r2SCAN+rVV10 run on SnS (tin monosulfide) (R3m) finished: cell volume per atom = 24.5 Å³ per atom; vs experiment: SnS (Pnma): volume = 24.31 Å³/atom (diffraction)